First-principles data

Crystal & Space group & Functional & Remark & ΔE$_f$ [eV per atom] & observed \\
\hline
chalcopyrite AlAgSe$_2$ & - & MACE-MPA-0 (machine-learned potential) & - & -0.63 & - \\
Mg$_3$BeO$_4$ (magnesium beryllium oxide) & P6$_3$mc & mBEEF & - & -2.88 & - \\
Sc4GeSe2P & P2/m & MACE-MPA-0 (machine-learned potential) & - & -1.45 & - \\
ordered In$_{0.75}$Ga$_{0.25}$Te$_{0.25}$Se$_{0.25}$S$_{0.5}$ & Cm & PBEsol+D3(BJ) & - & -0.50 & - \\
Cu-Sn-Bi compound CuSnBi & F$\bar{4}$3m & hybrid DFT (HSE06) & doubtful: it includes the strain energy of another functional's geometry & 0.09 & - \\
Zn$_2$BaSiGe & Imm2 & DFT-LDA & - & -0.31 & - \\
Mg-Pt compound Mg$_2$Pt & I4/mcm & hybrid DFT (HSE06) & doubtful: it includes the strain energy of another functional's geometry & -0.80 & formation enthalpy = -195.6 kJ/mol (powder, 298 K, solution calorimetry in tin) \\
PtSnS$_3$Te & P3m1 & hybrid DFT (HSE06) & doubtful: it includes the strain energy of another functional's geometry & -0.25 & - \\
Fe-Pt compound FePt$_2$ & Immm & hybrid DFT (HSE06) & doubtful: it relaxed to a cell whose proportions differ from the given one's by over 8% & -0.45 & - \\
ordered In$_{0.5}$Ga$_{0.5}$AsO$_4$ & C2 & DFT-LDA & doubtful: it includes the strain energy of another functional's geometry & -1.66 & - \\
BaAuGaSn2 & I4mm & hybrid DFT (HSE06) & - & -0.57 & - \\
MgPb$_3$Se$_2$Te$_2$ & R3m & hybrid DFT (HSE06) & - & -0.66 & - \\